Calculated properties

[r2SCAN meta-GGA] MnP-type CoP: a-axis length = 5.023 Å, lattice parameter b = 3.249 Å, cell parameter along the c axis = 5.506 Å, calculated density = 6.646 g/cc, average nearest-neighbor distance ⟨dNN⟩ = 2.178 Å, minimum distance between any two atoms = 2.178 Å; vs observed: a = 5.076, b = 3.281, c = 5.599 Å (diffraction, on the paper's own axes), density 6.402 g/cm³ (x-ray)
[DFT (PBEsol)] rhombohedral HfNiSi4 [R-3m]: a-axis length = 3.676 Å, cell parameter along the c axis = 23.56 Å, calculated density = 6.316 g/cc, average nearest-neighbor distance ⟨dNN⟩ = 2.373 Å, minimum distance between any two atoms = 2.274 Å
[DFT (PBEsol)] hexagonal close-packed Mg: a-axis length = 3.178 Å, cell parameter along the c axis = 5.146 Å, calculated density = 1.793 g/cc, average nearest-neighbor distance ⟨dNN⟩ = 3.160 Å, avg. distance from Mg to its 12 NNs = 3.169 Å; vs observed: a = 3.209 Å (hcp, polycrystal, minor phase in as-cast Mg-Ni-Cu(-Y) alloy, XRD Rietveld refinement), density 1.74 g/cm³ (hex)
[PBE+D3(BJ)] monoclinic SnPtTe4 [P2/m], indium atom occupying a tin lattice site (InSn), 1-in-4 replacement: a-axis length = 5.347 Å, lattice parameter b = 4.142 Å, cell parameter along the c axis = 7.283 Å, mean distance between the dopant and its 6 nearest neighbours = 2.966 Å, atomic volume change ΔΩ/Ω0 = -0.299 %
[DFT (PBEsol)] orthorhombic Ta2NbWAl12 [Pmmm]: a-axis length = 3.829 Å, lattice parameter b = 7.616 Å, cell parameter along the c axis = 8.452 Å
[DFT (PBEsol)] monoclinic GeSi2N4 [P2_1/m]: a-axis length = 7.766 Å, lattice parameter b = 2.976 Å, cell parameter along the c axis = 7.805 Å
[DFT (PBEsol)] trigonal HfSiC2 [P3m1]: a-axis length = 3.295 Å, cell parameter along the c axis = 16.52 Å
[DFT (PBE)] delafossite PdCoO2, aluminum atom occupying a cobalt lattice site (AlCo), 1-in-7 replacement: a-axis length = 2.861 Å, cell parameter along the c axis = 17.87 Å, mean distance between the dopant and its 6 nearest neighbours = 1.903 Å, atomic volume change ΔΩ/Ω0 = 0.114 %
[DFT (PBE)] orthorhombic W5MoN6 [Pmm2]: a-axis length = 2.866 Å, lattice parameter b = 8.723 Å, cell parameter along the c axis = 4.984 Å
[DFT (PBEsol)] Pt3NiAl4 [R3], under -0.5% of biaxial strain in the (0001) plane ({111} on the underlying cubic axes): a-axis length = 6.772 Å, cell parameter along the c axis = 8.353 Å
[DFT-LDA] MgAg2 [Immm], Li substituting for Mg, 1 in 9: a-axis length = 3.159 Å, lattice parameter b = 3.591 Å, cell parameter along the c axis = 8.710 Å, mean distance between the dopant and its 12 nearest neighbours = 2.833 Å, atomic volume change ΔΩ/Ω0 = -0.632 %
[DFT (PBE)] cubic ordered Zn0.25Cd0.75S [P-43m], selenium atom occupying a sulfur lattice site (SeS), 1-in-16 replacement: a-axis length = 5.825 Å, mean distance between the dopant and its 4 nearest neighbours = 2.612 Å, atomic volume change ΔΩ/Ω0 = 0.878 %
[DFT (PBEsol)] rhombohedral Ti2Si3C5 [R3m], indium atom occupying a titanium lattice site (InTi) (site 2 of 2), x_In = 25%: a-axis length = 3.173 Å, cell parameter along the c axis = 39.93 Å, mean distance between the dopant and its 4 nearest neighbours = 2.176 Å, atomic volume change ΔΩ/Ω0 = 2.312 %
[DFT (PBEsol)] monoclinic PdNiTe2Se2 [P2/m], lead atom occupying a palladium lattice site (PbPd), 1-in-4 replacement (remark: doubtful): a-axis length = 5.360 Å, lattice parameter b = 3.596 Å, mean distance between the dopant and its 6 nearest neighbours = 2.995 Å, atomic volume change ΔΩ/Ω0 = 5.944 %
[DFT (PBE)] C54 TiGe2: a-axis length = 5.066 Å, lattice parameter b = 8.653 Å, cell parameter along the c axis = 8.829 Å, calculated density = 6.628 g/cc, average nearest-neighbor distance ⟨dNN⟩ = 2.640 Å, minimum distance between any two atoms = 2.640 Å; vs observed: a = 8.611, b = 5.031, c = 8.789 Å (powder XRD, on the paper's own axes), density 6.69 g/cm³ (TiSi2 type, X-ray)
[PBE+D3(BJ)] tetradymite-type Sb2SeTe2: a-axis length = 4.186 Å, cell parameter along the c axis = 29.32 Å, calculated density = 6.466 g/cc, average nearest-neighbor distance ⟨dNN⟩ = 2.985 Å, average spacing between neighboring layers = 9.774 Å; vs observed: a = 4.178, c = 29.896 Å (rhombohedral tetradymite, 300 K, hexagonal setting, powder XRD)
[DFT (PBEsol)] ZrSe2, 2D form: a-axis length = 3.740 Å, average nearest-neighbor distance ⟨dNN⟩ = 2.676 Å, thickness between the outermost atoms = 3.161 Å, avg. distance from Se to its 3 NNs = 2.676 Å
[DFT (PBE)] 2H-AuAlO2: a-axis length = 2.939 Å
[DFT (PBEsol)] orthorhombic ordered In0.75Ga0.25P0.25Sb0.75 [Pmm2]: a-axis length = 4.416 Å, lattice parameter b = 4.425 Å, cell parameter along the c axis = 12.54 Å
[DFT (PBE)] Pt2CuIn [P4/mmm]: a-axis length = 4.069 Å, cell parameter along the c axis = 3.833 Å
[DFT (PBE)] tetragonal Ba2HfO4 [I4/mmm]: a-axis length = 4.193 Å, cell parameter along the c axis = 13.62 Å, calculated density = 7.170 g/cc, average nearest-neighbor distance ⟨dNN⟩ = 2.272 Å, minimum distance between any two atoms = 2.097 Å
[DFT (PBE)] tetragonal ZnTe [I-4m2], +1.2% biaxial strain in the (001) plane: a-axis length = 4.423 Å, cell parameter along the c axis = 6.065 Å
[DFT (PBE)] hexagonal SrIn2P2 [P6_3/mmc], barium atom occupying a strontium lattice site (BaSr), 1-in-6 replacement: a-axis length = 4.160 Å, cell parameter along the c axis = 18.09 Å, mean distance between the dopant and its 6 nearest neighbours = 3.165 Å, atomic volume change ΔΩ/Ω0 = 1.203 %
[DFT (PBEsol)] rhombohedral NaInSe2 [R-3m], titanium atom occupying an indium lattice site (TiIn), x_Ti = 25%: a-axis length = 3.944 Å, cell parameter along the c axis = 20.70 Å, mean distance between the dopant and its 6 nearest neighbours = 2.624 Å, atomic volume change ΔΩ/Ω0 = -2.352 %
[DFT (PBEsol)] cubic ZrNi4Zn [F-43m]: a-axis length = 6.685 Å; vs observed: a = 6.792 Å (powder, X-ray diffraction)
[DFT (PBEsol)] orthorhombic ordered MgS0.25Se0.25Te0.5 [Amm2], bromine atom occupying a sulfur lattice site (BrS), 1-in-4 replacement: a-axis length = 8.798 Å, lattice parameter b = 8.710 Å, cell parameter along the c axis = 12.23 Å, mean distance between the dopant and its 4 nearest neighbours = 2.836 Å, atomic volume change ΔΩ/Ω0 = 2.713 %
[PBE+D3(BJ)] monoclinic ordered H2Mg0.5Zn0.5O2 [C2/m]: a-axis length = 10.69 Å, lattice parameter b = 3.185 Å, cell parameter along the c axis = 5.520 Å
[DFT (PBEsol)] W3GeSi5 [Fmm2], Al substituting for Si (next to 3 Ge, 2 Si and 5 W), 1 in 15: a-axis length = 4.556 Å, lattice parameter b = 13.67 Å, cell parameter along the c axis = 7.913 Å, mean distance between the dopant and its 10 nearest neighbours = 2.651 Å, atomic volume change ΔΩ/Ω0 = 0.555 %
[PBE+D3(BJ)] MoReSe4 [Cm]: a-axis length = 12.90 Å, lattice parameter b = 3.228 Å, cell parameter along the c axis = 5.676 Å, calculated density = 8.498 g/cc, average nearest-neighbor distance ⟨dNN⟩ = 2.510 Å, angle between the a and c axes of the conventional cell = 98.74 deg
[DFT (PBE)] monoclinic ordered Ga0.4Al0.6 [C2/m], indium atom occupying a gallium lattice site (InGa), 1-in-12 replacement: a-axis length = 9.446 Å, lattice parameter b = 2.975 Å, cell parameter along the c axis = 7.230 Å, mean distance between the dopant and its 12 nearest neighbours = 2.998 Å, atomic volume change ΔΩ/Ω0 = 1.887 %
[DFT (PBE)] orthorhombic Hf2Ti2CN3 [Pmm2]: a-axis length = 3.137 Å, lattice parameter b = 4.458 Å, cell parameter along the c axis = 6.255 Å
[r2SCAN meta-GGA] orthorhombic TiTaSi4 [Amm2], germanium atom occupying a silicon lattice site (GeSi) (site 3 of 4), x_Ge = 25%: a-axis length = 3.614 Å, lattice parameter b = 3.570 Å, cell parameter along the c axis = 13.87 Å, mean distance between the dopant and its 8 nearest neighbours = 2.624 Å, atomic volume change ΔΩ/Ω0 = 3.192 %